compound	symmetry	method	cell volume per atom [Å³/atom]	experiment
3C-SiC	F-43m	r2SCAN+D4	10.3	volume = 10.35 Å³/atom (diffraction)